Relaxed structures from a DFT study of Zn on C's site in Si2CN4 (Aea2)

They can include metastable forms and reference structures, such as a clean host or a free molecule. Learned potentials proposed many of the starting structures, and made any amorphous part.

A periodic cell (C23N96Si48Zn, charge +1, atomic moments summing to 0.6 μB), relaxed in r2SCAN:
168
Lattice="0 -13.9259 0 0 0 -14.5487 10.9346 -6.963 -7.2743" pbc="T T T"
N 10.473 -18.787 -21.079
N 10.175 -17.168 -21.036
Si 7.66 -18.075 -19.367
Si 8.731 -9.788 -19.405
Si 10.39 -16.697 -19.325
N 10.725 -15.056 -19.312
C 10.917 -13.859 -19.319
N 8.368 -8.158 -19.142
C 8.176 -6.97 -19.139
N 7.985 -5.779 -19.101
N 7.524 -10.765 -18.666
N 10.248 -10.121 -18.654
N 8.886 -17.11 -18.621
Si 7.689 -11.128 -16.992
Si 4.993 -9.755 -17.008
Si 10.416 -9.782 -16.976
Si 5.983 -4.131 -16.965
Si 8.728 -16.764 -16.935
N 5.433 -8.149 -16.753
C 5.497 -6.945 -16.756
N 8.357 -15.142 -16.68
C 8.205 -13.947 -16.733
N 8.057 -12.752 -16.731
N 10.782 -8.158 -16.689
N 5.564 -5.743 -16.696
N 6.171 -10.763 -16.254
N 7.508 -17.74 -16.214
N 10.252 -17.121 -16.207
N 8.901 -10.161 -16.241
N 3.47 -10.057 -16.243
N 4.784 -3.142 -16.218
Si 6.008 -11.128 -14.583
Si 0.673 -10.865 -14.596
Si 8.737 -9.828 -14.565
Si 3.377 -9.638 -14.573
Si 2.177 -4.005 -14.561
Si 7.666 -18.131 -14.546
Si 10.402 -16.772 -14.528
Si 4.972 -16.742 -14.535
C 10.93 -13.953 -14.304
C 5.485 -13.935 -14.313
N 5.551 -12.731 -14.314
N 8.319 -8.222 -14.267
N 3.07 -7.998 -14.331
C 8.177 -7.026 -14.311
C 2.76 -6.828 -14.347
N 8.027 -5.83 -14.292
N 2.444 -5.666 -14.312
N 5.417 -15.139 -14.248
N 10.738 -15.143 -14.24
N 6.157 -17.762 -13.783
N 8.891 -17.179 -13.787
N 7.536 -10.837 -13.839
N 2.117 -10.56 -13.806
N 10.264 -10.162 -13.831
N 4.846 -10.103 -13.813
N 0.68 -3.558 -13.821
N 3.445 -3.123 -13.794
Si 7.679 -11.215 -12.172
Si 10.395 -9.791 -12.163
Si 0.539 -4.052 -12.178
Si 8.722 -16.831 -12.115
Si 2.205 -11.059 -12.145
Si 4.981 -9.831 -12.119
Si 6.006 -4.214 -12.11
Si 3.306 -2.781 -12.112
N 2.465 -12.72 -12.035
N 0.171 -5.709 -12.037
C 8.149 -14.042 -11.892
C 2.731 -13.895 -11.95
N 8.048 -12.841 -11.909
N 10.668 -8.143 -11.885
C 10.901 -6.96 -11.879
N 8.238 -15.244 -11.808
N 2.995 -15.067 -11.818
N 5.368 -8.222 -11.791
C 5.481 -7.025 -11.847
N 5.599 -5.825 -11.819
N 7.557 -17.878 -11.354
N 10.262 -17.101 -11.376
N 6.176 -10.841 -11.394
N 0.724 -10.64 -11.352
N 3.462 -10.182 -11.378
N 8.893 -10.241 -11.428
N 2.055 -3.741 -11.402
N 4.817 -3.205 -11.369
Si 8.69 -9.848 -9.781
Si 7.712 -18.158 -9.667
Si 4.976 -16.816 -9.687
Si 10.384 -16.656 -9.729
Si 6 -11.188 -9.715
Si 0.544 -11.101 -9.699
Si 3.284 -9.81 -9.706
N 8.159 -8.195 -9.716
Si 2.208 -4.158 -9.736
C 0.009 -13.928 -9.495
C 10.88 -13.829 -9.46
N 0.167 -12.733 -9.523
C 2.748 -6.987 -9.511
C 8.174 -7.026 -9.506
N 2.558 -5.797 -9.524
N 5.421 -15.217 -9.357
N 10.653 -15.018 -9.442
C 5.525 -14.016 -9.435
N 5.641 -12.816 -9.444
N 2.934 -8.178 -9.446
N 8.281 -5.834 -9.146
N 8.892 -17.113 -8.952
N 7.514 -10.791 -8.965
N 4.794 -10.206 -8.967
N 10.206 -10.052 -9.003
N 0.704 -3.797 -8.968
N 3.449 -3.232 -8.963
N 6.178 -17.84 -8.945
N 2.058 -10.764 -8.948
Zn 9.658 -6.263 -7.515
N 10.529 -7.91 -7.403
Si 8.649 -16.737 -7.297
Si 2.214 -11.132 -7.274
Si 7.688 -11.11 -7.281
Si 4.95 -9.838 -7.296
Si 10.346 -9.602 -7.329
Si 0.55 -4.173 -7.294
Si 5.987 -4.212 -7.255
Si 3.273 -2.846 -7.295
C 2.749 -13.95 -7.054
N 5.362 -8.217 -7.054
N 2.905 -15.145 -7.046
N 8.41 -15.125 -6.968
C 8.235 -13.929 -7.034
N 2.593 -12.755 -7.003
N 8.076 -12.742 -7.034
C 5.492 -7.022 -7.025
N 0.182 -5.799 -7.033
N 5.643 -5.828 -6.938
N 7.51 -17.746 -6.515
N 0.702 -10.769 -6.517
N 6.162 -10.803 -6.541
N 3.433 -10.154 -6.541
N 8.883 -10.131 -6.533
N 2.06 -3.807 -6.535
N 4.786 -3.211 -6.537
Si 4.942 -16.742 -4.867
Si 6.006 -11.119 -4.857
Si 3.288 -9.763 -4.874
Si 2.212 -4.129 -4.85
Si 0.558 -11.118 -4.839
N 5.346 -15.119 -4.66
C 5.477 -13.923 -4.632
N 2.915 -8.138 -4.62
C 2.744 -6.943 -4.613
N 0.18 -12.736 -4.53
N 5.611 -12.728 -4.545
N 2.571 -5.752 -4.543
N 6.15 -17.698 -4.091
N 2.08 -10.737 -4.108
N 4.803 -10.121 -4.127
N 0.7 -3.741 -4.115
N 3.428 -3.145 -4.11
Si 2.251 -11.032 -2.43
Si 0.529 -4.052 -2.436
Si 3.288 -2.739 -2.442
N 2.996 -15.009 -2.226
C 2.744 -13.835 -2.155
N 0.159 -5.681 -2.138
N 2.49 -12.656 -2.026
N 0.737 -10.58 -1.702
N 2.033 -3.654 -1.688

A periodic cell (C23N96Si48Zn, charge +3, atomic moments summing to 0.7 μB), relaxed in r2SCAN:
168
Lattice="0 -13.9259 0 0 0 -14.5487 10.9346 -6.963 -7.2743" pbc="T T T"
N 10.232 -17.384 -21.079
Si 7.613 -18.132 -19.378
Si 10.338 -16.788 -19.441
N 10.719 -15.133 -19.37
Si 8.704 -9.841 -19.422
N 8.445 -8.182 -19.328
C 8.188 -7.009 -19.214
N 7.95 -5.834 -19.064
N 8.856 -17.15 -18.664
N 7.466 -10.735 -18.651
N 10.196 -10.231 -18.631
Si 8.702 -16.749 -16.986
Si 7.652 -11.103 -16.978
Si 10.382 -9.807 -16.967
Si 4.966 -9.708 -17.036
Si 5.946 -4.103 -16.96
N 8.359 -15.114 -16.772
C 8.187 -13.92 -16.765
N 10.789 -8.18 -16.771
N 5.373 -8.091 -16.802
N 8.018 -12.727 -16.703
C 5.432 -6.889 -16.737
N 5.481 -5.689 -16.603
N 6.133 -10.708 -16.252
N 3.432 -10.042 -16.263
N 7.468 -17.688 -16.224
N 10.212 -17.132 -16.232
N 8.87 -10.133 -16.224
N 4.747 -3.055 -16.229
Zn 1.476 -14.775 -14.845
Si 7.637 -18.078 -14.555
Si 10.373 -16.761 -14.552
Si 4.965 -16.646 -14.553
Si 5.989 -11.047 -14.579
Si 3.365 -9.576 -14.619
Si 2.261 -4.059 -14.571
Si 0.694 -11.074 -14.549
Si 8.724 -9.782 -14.545
N 3.185 -7.914 -14.46
N 10.757 -15.142 -14.287
C 5.441 -13.841 -14.302
N 5.478 -12.638 -14.292
C 8.16 -6.973 -14.304
C 2.847 -6.778 -14.324
N 7.966 -5.783 -14.298
N 5.345 -15.042 -14.236
N 8.347 -8.164 -14.247
N 2.519 -5.63 -14.123
N 1.289 -12.832 -14.021
N 6.111 -17.683 -13.811
N 8.86 -17.124 -13.797
N 7.506 -10.776 -13.826
N 2.041 -10.326 -13.811
N 10.239 -10.156 -13.802
N 4.807 -10.04 -13.821
N 0.737 -3.626 -13.766
N 3.393 -3.001 -13.811
N 0.39 -2.024 -13.839
N 2.007 -12.74 -12.827
C 2.467 -13.875 -12.366
Si 7.657 -11.164 -12.16
Si 2.14 -10.85 -12.206
Si 8.716 -16.799 -12.114
Si 4.962 -9.769 -12.131
Si 10.387 -9.821 -12.122
C 0.008 -6.985 -12.088
N 0.246 -5.797 -12.076
Si 0.527 -4.145 -12.066
Si 5.966 -4.144 -12.142
Si 3.281 -2.807 -12.109
N 2.879 -14.918 -12.019
C 8.189 -13.987 -11.875
N 7.986 -12.798 -11.905
C 5.358 -6.943 -11.864
N 5.485 -5.745 -11.898
N 8.389 -15.174 -11.778
N 10.783 -8.208 -11.797
N 5.2 -8.139 -11.769
N 7.48 -17.774 -11.384
N 10.225 -17.221 -11.376
N 6.154 -10.755 -11.405
N 0.684 -10.681 -11.374
N 3.461 -10.274 -11.368
N 8.864 -10.195 -11.394
N 2.027 -3.672 -11.352
N 4.775 -3.112 -11.374
Si 7.632 -18.191 -9.723
Si 10.405 -16.893 -9.709
Si 4.95 -16.761 -9.666
Si 0.511 -11.107 -9.699
Si 5.943 -11.142 -9.742
Si 8.681 -9.898 -9.721
Si 3.247 -9.803 -9.697
Si 2.204 -4.136 -9.676
N 0.198 -12.757 -9.592
N 2.824 -8.176 -9.577
C 2.71 -6.974 -9.581
N 2.586 -5.774 -9.567
C 0.011 -0.024 -9.553
C 5.412 -13.949 -9.481
N 5.463 -12.746 -9.54
N 7.927 -5.921 -9.507
N 10.865 -15.289 -9.383
N 5.337 -15.149 -9.375
C 8.192 -7.094 -9.438
N 8.484 -8.265 -9.298
N 6.141 -17.774 -8.95
N 8.902 -17.287 -8.963
N 7.458 -10.86 -8.973
N 2.028 -10.764 -8.963
N 10.189 -10.366 -8.986
N 4.766 -10.138 -8.975
N 0.678 -3.808 -8.95
N 3.422 -3.178 -8.942
Si 8.726 -16.919 -7.298
Si 7.556 -11.288 -7.305
Si 2.187 -11.107 -7.283
Si 10.222 -10.017 -7.348
Si 4.925 -9.8 -7.295
Si 0.526 -4.167 -7.266
Si 5.952 -4.191 -7.264
Si 3.254 -2.802 -7.267
C 8.191 -14.097 -7.085
N 7.892 -12.927 -7.082
N 8.507 -15.262 -7.039
N 2.888 -15.104 -7.026
C 2.744 -13.909 -7.038
N 2.607 -12.712 -6.993
N 5.381 -8.202 -7.013
C 0.005 -6.987 -7.034
C 5.447 -6.998 -7.032
N 0.196 -5.797 -6.997
N 5.519 -5.794 -6.99
N 0.657 -10.787 -6.551
N 3.386 -10.091 -6.571
N 7.48 -17.805 -6.517
N 6.083 -10.843 -6.548
N 8.803 -10.346 -6.534
N 2.039 -3.772 -6.523
N 4.768 -3.171 -6.518
Si 0.539 -11.154 -4.881
Si 5.954 -11.108 -4.854
Si 3.252 -9.704 -4.907
Si 4.922 -16.71 -4.849
Si 2.21 -4.11 -4.85
N 5.328 -15.104 -4.554
C 5.459 -13.906 -4.574
N 0.317 -12.804 -4.574
N 2.898 -8.08 -4.637
C 2.803 -6.881 -4.615
C 0.068 -0.059 -4.591
N 5.581 -12.711 -4.505
N 2.724 -5.678 -4.521
N 6.1 -17.72 -4.094
N 2.031 -10.665 -4.141
N 4.755 -10.093 -4.144
N 0.668 -3.856 -4.109
N 3.366 -3.038 -4.098
Si 2.273 -11.03 -2.504
Si 0.546 -4.288 -2.46
N 2.869 -12.667 -2.405
Si 3.224 -2.753 -2.424
C 2.824 -13.839 -2.242
C 0.117 -7.131 -2.164
N 0.334 -5.94 -2.146
N 2.677 -15.038 -1.895
N 0.729 -10.951 -1.695
N 2.022 -3.75 -1.679

A periodic cell (C23N96Si48Zn, charge -3, atomic moments summing to 0.5 μB), relaxed in r2SCAN:
168
Lattice="0 -13.9259 0 0 0 -14.5487 10.9346 -6.963 -7.2743" pbc="T T T"
N 10.459 -8.049 -21.502
N 10.23 -17.05 -21.067
Si 7.666 -18.139 -19.395
Si 10.364 -16.7 -19.383
Si 8.736 -9.804 -19.443
C 10.881 -13.879 -19.159
N 10.57 -15.042 -19.09
N 8.299 -8.209 -19.091
C 8.188 -7.013 -19.13
N 8.081 -5.811 -19.056
N 7.52 -10.785 -18.668
N 10.24 -10.163 -18.652
N 6.152 -17.75 -18.635
N 8.853 -17.124 -18.64
Si 8.717 -16.771 -16.969
Si 7.689 -11.124 -17
Si 4.999 -9.77 -17.035
Si 10.422 -9.793 -16.994
Si 5.983 -4.16 -16.962
N 5.563 -8.174 -16.943
C 5.565 -6.976 -16.827
C 10.916 -6.963 -16.771
N 8.316 -15.148 -16.678
C 8.199 -13.948 -16.726
N 8.081 -12.748 -16.704
N 10.812 -8.168 -16.713
N 5.585 -5.779 -16.656
N 7.501 -17.737 -16.21
N 10.231 -17.12 -16.211
N 6.172 -10.768 -16.245
N 8.907 -10.156 -16.234
N 3.479 -9.981 -16.237
N 4.783 -3.162 -16.217
Si 6.005 -11.096 -14.565
Si 8.754 -9.812 -14.558
Si 3.429 -9.411 -14.579
N 3.724 -7.725 -14.641
Si 7.657 -18.097 -14.539
Si 10.399 -16.783 -14.538
Si 4.957 -16.725 -14.539
C 3.144 -6.679 -14.46
Si 2.191 -4.009 -14.536
Si 0.806 -10.679 -14.445
N 10.76 -15.151 -14.257
N 5.444 -15.123 -14.307
C 5.522 -13.919 -14.318
N 5.623 -12.719 -14.274
N 8.39 -8.183 -14.276
C 8.205 -6.992 -14.309
N 8.027 -5.801 -14.281
N 2.6 -5.625 -14.244
Zn 0.557 -13.668 -13.874
N 6.144 -17.74 -13.788
N 8.884 -17.144 -13.781
N 7.539 -10.786 -13.822
N 10.269 -10.169 -13.809
N 4.83 -10.107 -13.816
N 0.677 -3.725 -13.82
N 3.43 -3.052 -13.788
N 1.382 -12.073 -13.683
N 2.053 -9.758 -13.697
Si 2.094 -11.151 -12.326
Si 0.547 -4.105 -12.164
Si 8.735 -16.796 -12.101
Si 7.676 -11.144 -12.143
Si 4.912 -9.844 -12.117
Si 10.409 -9.809 -12.127
Si 5.995 -4.194 -12.111
Si 3.289 -2.74 -12.092
C 8.202 -13.975 -11.902
N 8.056 -12.779 -11.91
N 10.756 -8.169 -11.889
C 5.465 -7.021 -11.866
N 5.638 -5.825 -11.881
N 0.236 -5.746 -11.884
N 8.35 -15.17 -11.84
N 3.021 -15.05 -11.771
N 5.295 -8.211 -11.803
C 2.793 -13.857 -11.642
N 2.577 -12.688 -11.46
N 7.522 -17.773 -11.368
N 10.257 -17.13 -11.352
N 6.165 -10.803 -11.396
N 0.679 -10.638 -11.362
N 3.419 -10.249 -11.42
N 8.898 -10.194 -11.393
N 2.055 -3.732 -11.383
N 4.795 -3.215 -11.362
Si 3.251 -9.867 -9.767
Si 7.686 -18.135 -9.682
Si 4.966 -16.814 -9.677
Si 10.407 -16.74 -9.673
Si 5.984 -11.15 -9.713
Si 0.526 -11.098 -9.739
Si 8.722 -9.825 -9.708
Si 2.215 -4.185 -9.729
N 8.252 -8.214 -9.561
C 5.48 -13.988 -9.464
N 5.639 -12.794 -9.474
N 0.078 -12.725 -9.483
N 2.847 -8.219 -9.533
C 2.716 -7.022 -9.546
C 8.185 -7.016 -9.495
N 2.556 -5.821 -9.518
N 5.33 -15.184 -9.395
N 10.7 -15.085 -9.445
N 8.121 -5.812 -9.427
N 8.897 -17.142 -8.951
N 7.506 -10.807 -8.975
N 4.758 -10.198 -8.977
N 10.224 -10.145 -8.955
N 0.703 -3.808 -8.961
N 6.173 -17.791 -8.943
N 2.021 -10.777 -8.947
N 3.437 -3.243 -8.95
C 5.458 -7.018 -7.379
Si 8.711 -16.801 -7.27
Si 7.656 -11.157 -7.292
Si 2.197 -11.139 -7.285
Si 4.94 -9.75 -7.296
Si 10.369 -9.62 -7.258
Si 5.992 -4.304 -7.255
Si 0.554 -4.172 -7.285
Si 3.294 -2.871 -7.279
C 2.72 -13.973 -7.059
C 8.115 -13.998 -7.083
N 7.987 -12.802 -7.063
N 2.898 -15.166 -7.038
N 8.223 -15.198 -7.049
N 2.533 -12.782 -7.019
C 0.002 -6.995 -7.034
N 0.171 -5.801 -7.023
N 5.266 -8.187 -6.889
N 5.606 -5.856 -6.85
N 6.128 -10.817 -6.564
N 7.522 -17.793 -6.519
N 0.682 -10.783 -6.509
N 3.412 -10.188 -6.543
N 8.873 -10.243 -6.533
N 2.059 -3.818 -6.521
N 4.804 -3.218 -6.537
Si 4.956 -16.787 -4.87
Si 6.012 -11.144 -4.889
Si 3.293 -9.79 -4.884
Si 0.559 -11.117 -4.822
Si 2.216 -4.158 -4.838
N 5.345 -15.164 -4.599
C 5.503 -13.969 -4.626
N 5.664 -12.777 -4.585
N 2.926 -8.163 -4.587
C 2.769 -6.969 -4.61
N 2.588 -5.777 -4.555
C 0.019 -0.017 -4.602
N 0.219 -12.754 -4.541
N 2.06 -10.713 -4.084
N 4.783 -10.211 -4.125
N 0.701 -3.789 -4.095
N 3.43 -3.168 -4.105
Si 2.264 -11.003 -2.39
Si 0.533 -4.1 -2.399
Si 3.283 -2.755 -2.436
N 2.995 -15.027 -2.215
C 2.838 -13.828 -2.217
N 2.706 -12.63 -2.175
C 0.014 -6.939 -2.184
N 0.263 -5.76 -2.151
N 2.046 -3.677 -1.674
N 0.747 -10.659 -1.635

A periodic cell (C11N48Si24Zn, atomic moments summing to 1.4 μB), relaxed in r2SCAN with forces of up to 0.19 eV/Å left:
84
Lattice="10.9346 0 0 5.4673 -6.963 -7.2743 5.4673 6.963 -7.2743" pbc="T T T"
C 16.406 -0.007 -14.314
Zn 11.039 0.073 -14.064
N 13.432 1.217 -11.982
N 19.369 -1.208 -11.949
C 13.646 0.03 -11.933
C 19.17 -0.02 -11.894
N 13.831 -1.157 -11.849
N 18.989 1.171 -11.792
Si 13.163 -4.158 -9.704
Si 7.658 -4.078 -9.708
Si 10.437 -2.856 -9.725
Si 15.823 -2.742 -9.739
Si 11.436 2.814 -9.725
Si 16.962 2.827 -9.7
Si 14.199 4.127 -9.677
Si 8.727 4.198 -9.696
N 10.797 -1.215 -9.532
N 15.972 -1.086 -9.497
C 10.934 -0.017 -9.533
C 16.353 0.053 -9.47
N 11.069 1.182 -9.485
N 16.721 1.195 -9.378
N 17.142 -3.525 -8.97
N 8.932 -3.195 -8.956
N 12.955 3.157 -8.969
N 10.236 3.791 -8.956
N 11.652 -3.798 -8.942
N 14.363 -3.195 -8.943
N 7.516 3.24 -8.948
N 15.706 3.72 -8.937
N 16.009 -5.293 -7.276
Si 11.482 -4.16 -7.267
Si 5.949 -3.86 -7.304
Si 8.773 -2.804 -7.291
Si 14.154 -2.803 -7.277
Si 7.726 2.783 -7.306
Si 13.082 2.771 -7.296
Si 10.393 4.15 -7.28
N 8.354 1.227 -7.153
Si 15.892 3.93 -7.235
N 13.498 -1.256 -7.106
C 13.484 -0.052 -7.103
C 8.369 0.022 -7.123
N 11.05 -5.77 -7.005
N 8.409 -1.178 -7.04
N 13.441 1.149 -7.042
N 10.825 5.757 -7.011
N 13.011 -3.854 -6.518
N 7.494 -3.69 -6.544
N 10.27 -3.177 -6.518
N 15.714 -2.846 -6.508
N 6.178 2.893 -6.548
N 11.585 3.153 -6.536
N 14.341 3.662 -6.544
N 8.859 3.839 -6.542
N 5.485 5.329 -6.484
Si 7.636 -4.096 -4.88
Si 11.462 2.827 -4.851
Si 14.235 4.105 -4.886
Si 8.729 4.181 -4.867
Si 13.139 -4.173 -4.836
Si 10.4 -2.815 -4.841
Si 4.9 -2.741 -4.801
Si 6.047 2.76 -4.832
N 10.766 -1.187 -4.563
C 10.924 0.01 -4.589
N 11.081 1.205 -4.551
C 5.508 -0.017 -4.403
N 5.771 1.151 -4.445
N 5.255 -1.188 -4.272
N 6.117 -3.775 -4.129
N 11.614 -3.799 -4.105
N 3.386 -3.158 -4.095
N 8.875 -3.175 -4.093
N 7.538 3.207 -4.101
N 12.983 3.195 -4.117
N 4.78 3.679 -4.103
N 10.247 3.82 -4.129
C 2.665 0.049 -2.172
C 8.233 -0.02 -2.179
N 8.041 1.165 -2.24
N 8.42 -1.209 -2.066
N 2.907 -1.134 -2.12
N 2.398 1.226 -2.135

A periodic cell (C23N96Si48Zn, atomic moments summing to 1.4 μB), relaxed in r2SCAN with forces of up to 0.10 eV/Å left:
168
Lattice="0 -13.9259 0 0 0 -14.5487 10.9346 -6.963 -7.2743" pbc="T T T"
N 10.219 -16.824 -21.052
Si 7.652 -18.143 -19.387
Si 8.769 -9.86 -19.413
Si 10.347 -16.696 -19.348
N 8.425 -8.217 -19.198
C 8.212 -7.032 -19.168
N 8.008 -5.844 -19.088
N 10.658 -15.118 -18.854
N 7.507 -10.767 -18.651
N 8.848 -17.155 -18.64
N 10.25 -10.287 -18.636
Si 8.696 -16.779 -16.969
Si 7.683 -11.132 -16.979
Si 4.965 -9.779 -16.993
Si 10.422 -9.839 -16.988
Si 5.967 -4.148 -16.962
N 10.774 -8.193 -16.798
N 8.282 -15.164 -16.685
C 8.173 -13.964 -16.737
N 8.053 -12.764 -16.73
N 5.351 -8.158 -16.723
C 5.45 -6.956 -16.731
N 5.547 -5.756 -16.673
N 7.492 -17.759 -16.224
N 10.221 -17.139 -16.238
N 6.173 -10.752 -16.229
N 8.912 -10.179 -16.222
N 3.459 -10.135 -16.238
N 4.793 -3.116 -16.217
Si 10.38 -16.747 -14.572
Si 0.475 -10.807 -14.61
Si 8.756 -9.794 -14.554
Si 3.29 -9.744 -14.571
Si 2.287 -4.149 -14.567
Si 7.648 -18.094 -14.549
Si 4.948 -16.713 -14.532
Si 6.017 -11.093 -14.55
C 2.915 -6.913 -14.411
N 2.916 -5.709 -14.446
N 10.743 -15.114 -14.334
C 5.496 -13.909 -14.29
N 5.638 -12.713 -14.279
N 8.393 -8.165 -14.308
N 2.938 -8.114 -14.327
C 8.202 -6.976 -14.311
N 8.014 -5.787 -14.252
N 5.353 -15.104 -14.236
Zn 0.189 -13.876 -14.172
N 6.14 -17.72 -13.796
N 8.868 -17.113 -13.825
N 7.531 -10.741 -13.792
N 2.01 -10.632 -13.831
N 4.788 -10.132 -13.809
N 10.266 -10.139 -13.788
N 0.737 -4.068 -13.806
N 3.418 -3.104 -13.783
N 0.02 -1.634 -13.737
Si 8.697 -16.73 -12.16
Si 2.156 -11.075 -12.18
N 2.426 -12.744 -12.071
Si 7.688 -11.088 -12.111
Si 4.925 -9.79 -12.13
Si 10.412 -9.751 -12.116
Si 0.602 -4.224 -12.089
Si 5.995 -4.153 -12.119
Si 3.294 -2.78 -12.099
N 8.255 -15.112 -11.951
C 10.914 -20.846 -11.882
C 2.722 -13.907 -11.934
C 8.171 -13.91 -11.913
N 10.771 -8.117 -11.863
C 5.438 -6.968 -11.88
N 5.607 -5.776 -11.861
N 2.995 -15.07 -11.773
N 8.082 -12.708 -11.819
N 5.266 -8.162 -11.839
C 0.042 -6.998 -11.681
N 0.374 -5.843 -11.694
N 7.517 -17.721 -11.386
N 10.227 -17.034 -11.412
N 0.654 -10.74 -11.401
N 6.157 -10.741 -11.387
N 3.41 -10.187 -11.388
N 8.899 -10.107 -11.353
N 2.082 -3.743 -11.351
N 4.8 -3.172 -11.36
Si 7.672 -18.091 -9.71
Si 4.963 -16.742 -9.685
Si 10.322 -16.618 -9.749
Si 0.511 -11.127 -9.724
Si 5.988 -11.104 -9.716
Si 3.241 -9.793 -9.717
Si 8.757 -9.791 -9.66
Si 2.241 -4.136 -9.68
N 10.415 -14.948 -9.526
C 5.476 -13.927 -9.471
C 10.882 -13.838 -9.497
N 0.175 -12.767 -9.485
N 5.601 -12.727 -9.469
N 2.859 -8.161 -9.49
C 2.756 -6.959 -9.484
N 7.979 -5.809 -9.499
C 0.006 -0.036 -9.528
N 5.347 -15.123 -9.412
C 8.231 -6.983 -9.432
N 2.655 -5.757 -9.426
N 8.483 -8.159 -9.308
N 8.875 -17.12 -8.953
N 2.021 -10.754 -8.966
N 7.497 -10.744 -8.958
N 4.761 -10.143 -8.969
N 6.165 -17.729 -8.943
N 10.255 -10.224 -8.916
N 0.72 -3.797 -8.931
N 3.443 -3.153 -8.936
N 10.6 -19.241 -7.392
Si 8.667 -16.747 -7.278
Si 7.622 -11.159 -7.293
Si 2.182 -11.096 -7.285
Si 4.919 -9.788 -7.292
Si 5.998 -4.169 -7.271
Si 0.558 -4.145 -7.254
Si 3.292 -2.799 -7.262
Si 10.436 -10.009 -7.212
N 8.043 -15.193 -7.082
C 8.009 -13.991 -7.1
N 7.947 -12.79 -7.061
N 2.927 -15.1 -6.982
C 2.742 -13.91 -7.028
N 2.557 -12.719 -7.011
N 5.319 -8.173 -7.025
C 0.001 -6.961 -7.046
C 5.444 -6.975 -7.047
N 0.194 -5.772 -6.975
N 5.563 -5.777 -7.008
N 7.527 -17.802 -6.519
N 6.124 -10.765 -6.538
N 0.669 -10.734 -6.537
N 8.886 -10.293 -6.523
N 3.401 -10.123 -6.543
N 2.072 -3.766 -6.515
N 4.806 -3.167 -6.52
Si 0.513 -11.066 -4.856
Si 5.989 -11.106 -4.856
Si 3.264 -9.752 -4.867
Si 4.965 -16.735 -4.847
Si 2.229 -4.105 -4.837
N 5.395 -15.125 -4.577
C 5.489 -13.924 -4.602
N 0.12 -12.685 -4.566
N 5.585 -12.722 -4.562
N 2.894 -8.123 -4.595
C 2.757 -6.924 -4.607
N 2.623 -5.726 -4.559
N 6.139 -17.75 -4.096
N 2.042 -10.721 -4.123
N 4.78 -10.12 -4.121
N 0.709 -3.742 -4.093
N 3.436 -3.114 -4.099
Si 2.171 -11.003 -2.432
Si 0.595 -4.11 -2.419
Si 3.293 -2.716 -2.429
N 2.973 -14.987 -2.219
C 2.664 -13.821 -2.18
N 2.325 -12.663 -2.067
N 0.402 -5.762 -2.139
N 0.73 -10.402 -1.713
N 2.074 -3.658 -1.659

A periodic cell (C11N48Si24Zn, atomic moments summing to 1.4 μB), relaxed in r2SCAN with forces of up to 0.21 eV/Å left:
84
Lattice="10.9346 0 0 5.4673 -6.963 -7.2743 5.4673 6.963 -7.2743" pbc="T T T"
C 16.398 -0.042 -14.321
Zn 11.51 0.101 -13.922
N 19.244 -1.264 -11.895
N 13.787 -1.128 -11.875
C 19.115 -0.066 -11.897
C 13.762 0.086 -11.824
N 19.005 1.135 -11.843
N 13.714 1.291 -11.738
Si 10.431 -2.828 -9.758
Si 13.106 -4.215 -9.728
Si 7.677 -4.111 -9.659
Si 15.818 -2.862 -9.691
Si 16.906 2.734 -9.71
Si 11.385 2.819 -9.725
Si 14.135 4.056 -9.735
Si 8.665 4.159 -9.7
N 10.954 -1.227 -9.628
C 10.956 -0.02 -9.592
N 10.969 1.186 -9.521
N 16.103 -1.235 -9.367
C 16.416 -0.072 -9.417
N 16.746 1.084 -9.395
N 11.596 -3.841 -8.968
N 8.903 -3.079 -8.982
N 12.889 3.133 -8.958
N 15.604 3.569 -8.972
N 17.08 -3.764 -8.907
N 14.324 -3.278 -8.95
N 7.447 3.216 -8.944
N 10.173 3.778 -8.945
Si 11.441 -4.197 -7.286
Si 14.113 -2.87 -7.294
Si 8.911 -2.561 -7.333
N 9.017 -0.88 -7.283
Si 13.03 2.737 -7.292
Si 7.632 2.883 -7.271
Si 15.771 3.971 -7.318
Si 10.367 4.128 -7.27
Si 6.117 -3.762 -7.196
N 13.575 -1.29 -7.088
C 13.494 -0.089 -7.096
C 8.509 0.201 -7.125
N 5.373 5.54 -7.146
N 10.988 -5.801 -7.02
N 13.397 1.111 -7.047
N 10.877 5.717 -7.011
N 8.041 1.289 -6.917
N 12.973 -3.911 -6.535
N 10.291 -3.179 -6.526
N 7.557 -3.145 -6.505
N 15.642 -3.071 -6.522
N 6.101 3.11 -6.525
N 11.529 3.093 -6.512
N 14.271 3.656 -6.535
N 8.827 3.883 -6.526
N 6.434 -5.175 -6.258
Si 7.551 -4.144 -4.999
Si 5.987 2.791 -4.85
Si 14.149 4.069 -4.872
Si 13.091 -4.22 -4.846
Si 10.354 -2.873 -4.827
Si 4.84 -2.79 -4.817
Si 11.412 2.759 -4.823
Si 8.701 4.199 -4.838
C 10.918 -0.06 -4.552
C 5.406 0.004 -4.563
N 10.821 -1.261 -4.525
N 5.107 -1.159 -4.523
N 11.021 1.145 -4.51
N 5.698 1.17 -4.533
N 11.563 -3.892 -4.113
N 6.103 -3.707 -4.093
N 3.333 -3.199 -4.096
N 8.811 -3.169 -4.136
N 12.938 3.124 -4.076
N 7.486 3.213 -4.107
N 4.735 3.723 -4.133
N 10.212 3.777 -4.097
N 7.992 1.11 -2.257
N 2.863 -1.157 -2.19
C 8.188 -0.081 -2.2
C 2.74 0.04 -2.154
N 8.399 -1.264 -2.079
N 2.616 1.24 -2.038
